KC3O4N5 (P21/c): calculated and measured properties

### Volume
| source | value | notes |
|---|---|---|
| DFT (r2SCAN) | 13 Å³/atom | calculated |
| expt. | 12.64 Å³/atom | 170 K, diffraction |